Simulation summary

PtS in #84
functional: LDA
volume: 16.6 A^3/atom
experiment: PtS (P42/mmc): volume = 18.36 Å³/atom (diffraction)

ordered Mg$_{0.4}$Cd$_{0.6}$Se in #119
functional: LDA
volume: 26.3 A^3/atom

Na$_{2}$CdGeS$_{4}$ in #82
functional: AM05
volume: 25.4 A^3/atom

Ba$_{2}$GdSbO$_{6}$ double perovskite
functional: HSE
volume: 15.3 A^3/atom

VRhZn in #129, -1% biaxial strain parallel to (001)
functional: r²SCAN
volume: 13.3 A^3/atom

Ti$_{4}$CuGaN$_{2}$ in #187
functional: r²SCAN
volume: 12.6 A^3/atom

cubic antiperovskite K$_{3}$OI
functional: N12
volume: 29.8 A^3/atom
experiment: volume = 29.49 Å³/atom (diffraction)

V2MoAl in Immm
functional: HSE
remark: doubtful: it relaxed to a cell whose proportions differ from the given one's by over 8%
volume: 14.0 A^3/atom

Ta2VRh in P4/mmm
functional: LDA
volume: 15.0 A^3/atom

Ca6Mg2N in Fm-3m
functional: LDA
volume: 28.3 A^3/atom

AgAl in #10
functional: rev-vdW-DF2
volume: 16.6 A^3/atom
experiment: AgAl (R-3m): volume = 17.18 Å³/atom (diffraction)

Ta$_{2}$V$_{3}$ in #69
functional: r²SCAN
volume: 15.3 A^3/atom

Ga$_{3}$BSb$_{4}$ in #115
functional: GGA-PBEsol
volume: 25.6 A^3/atom

HfZrSe$_{2}$Te$_{2}$ in #156
functional: r2SCAN+rVV10
volume: 28.2 A^3/atom

In5NP4 in I-4
functional: PET-OMAD-S (machine-learned potential)
volume: 23.0 A^3/atom

In$_{4}$BNP$_{4}$ in #160
functional: GGA-PBEsol
volume: 20.4 A^3/atom

4H-ZnS in #186, uniaxial strain ∥ [11$\bar{2}$0]: -2%
functional: Stillinger-Weber (force field)
volume: 19.7 A^3/atom
experiment: unstrained ZnS (4-layer polytype, P63mc): volume = 19.81 Å³/atom (diffraction)

In$_{4}$Al$_{3}$As$_{2}$Sb$_{5}$ in #160, uniaxial strain ∥ [0001]: +3%
functional: GGA-PBEsol
volume: 30.8 A^3/atom

delafossite PdCoO$_{2}$
functional: GGA-PBEsol
volume: 10.1 A^3/atom

ZrRhPdCu in #47
functional: LDA
volume: 14.4 A^3/atom

Ca$_{2}$CoO$_{3}$ in #71
functional: GGA-PBEsol
volume: 11.8 A^3/atom
experiment: Ca2CoO3 (Cm): volume = 19.71 Å³/atom (diffraction)

SrNiAgZn2 in Cmcm
functional: r²SCAN
volume: 19.7 A^3/atom

ThSi2-type YSi$_{2}$ in #141, uniaxial strain ∥ [100]: -3%
functional: PET-OMat-S (machine-learned potential)
volume: 19.2 A^3/atom
experiment: unstrained YSi2 (P6/mmm): volume = 17.71 Å³/atom (diffraction)

Ba$_{2}$CaNbO$_{6}$ in #12, uniaxial strain ∥ [100]: -3%
functional: HISS
volume: 15.0 A^3/atom